First-principles data

Na2Mn2AsSb in P4mm, -2.25% biaxial strain in the (001) plane
functional: HSEsol
calculated band gap Eg: 1.26 eV

AlInPAs in R3m, No. 160, +1.6% equibiaxial strain in (112̄0)
functional: HSEsol
calculated band gap Eg: 1.46 eV

GaAlInP₃ in P3m1, No. 156, P3m1-type order, 50% pairs of dissimilar atoms
functional: PBEsol
calculated band gap Eg: 1.26 eV

Cu₂InGaTe₄ in I4̄, No. 82, uniaxially strained by -1.5% along [001]
functional: vdW-DF2
calculated band gap Eg: 0.25 eV
measured: Cu2InGaTe4 (alloy, I-42d): band gap 1.27 eV (film, optical absorption)

ZnTe in F-43m, -0.5% biaxial strain in the (001) plane
functional: r2SCAN+D3(BJ)
calculated band gap Eg: 1.97 eV
measured: unstrained ZnTe (F-43m): band gap 2.26 eV (298 K)

Hg₂ZnSTe₂ in P3m1, No. 156
functional: HSEsol
calculated band gap Eg: 0.00 eV

SrCaFeNbO₆ in F4̄3m, No. 216
functional: PBE
remark: not the ground state
calculated band gap Eg: 0.00 eV

cubic RuSe₂, pressurized to 6 GPa
functional: HSEsol
calculated band gap Eg: 1.19 eV
measured: RuSe2 (Pa-3) at ambient pressure: optical gap 1.0 eV (298 K)

TiGeN₂O in Cm, No. 8, +1.5% shear, axes [001] and [010]
functional: mBJ
calculated band gap Eg: 3.05 eV

InGaTe₂ in P3̄m1, No. 164
functional: rVV10
calculated band gap Eg: 0.00 eV

Mo2Se3Te in P3m1, -0.5% biaxial strain in the (0001) plane
functional: PBE0@PBE
calculated band gap Eg: 1.65 eV
measured: Mo2Se3Te (alloy, P63/mmc): optical gap 1.42 eV (1 layer, photoluminescence peak)

NbWReS₆, ultrathin sheet
functional: HSE06@PBE
calculated band gap Eg: 1.81 eV

Nb₃Cr₂N₅ in C2/m, No. 12
functional: HSE06
calculated band gap Eg: 0.00 eV

NiPt in R3̄m, No. 166, in the NiCu lattice
functional: PBEsol
calculated band gap Eg: 0.00 eV
measured: unstrained Pt0.5Ni0.5 (alloy, disordered fcc, Fm-3m): band gap 0 eV (a metal, no gap)

BAl₃P₂As₂ in P3m1, No. 156
functional: optB88-vdW
calculated band gap Eg: 0.64 eV

W₂MoSi₆ in C222, No. 21, +2% equibiaxial strain in (001)
functional: HSE06
calculated band gap Eg: 0.29 eV

Li₃GeC₂ in Imm2, No. 44
functional: HSE06@PBE
calculated band gap Eg: 1.62 eV

TiO₂ in P3₂21, No. 154, ε_biax = +1.6% in the (0001) plane, all other strains zero
functional: PBE0
calculated band gap Eg: 5.66 eV
measured: unstrained TiO2 (phase not stated): band gap 3.0 eV (bulk)

BaLaBiCl₈ in C2, No. 5, uniaxially strained by -1% along [010]
functional: PBEsol
calculated band gap Eg: 3.15 eV

MgCo₇O₈ in P3m1, No. 156
functional: PBE
remark: not the ground state
calculated band gap Eg: 0.00 eV

half-Heusler LiZnAs
functional: HSE06
calculated band gap Eg: 1.63 eV
measured: band gap 1.51 eV (300 K, optical absorption edge)

α-MgCl₂
functional: HSE06@PBE
calculated band gap Eg: 6.93 eV
measured: band gap 7.5 eV (estimated from Cl K X-ray emission and absorption spectra)

TaN in P6̄2m, No. 189, -2% equibiaxial strain in (0001)
functional: LDA
calculated band gap Eg: 0.00 eV
measured: unstrained TaN (ε, hexagonal, P-62m): band gap 0 eV (a metal, no gap)

InGaSb₂ in P3m1, No. 156, -3% equibiaxial strain in (0001)
functional: PW91
calculated band gap Eg: 0.00 eV
measured: unstrained Ga0.5In0.5Sb (alloy, F-43m): band gap 0.34 eV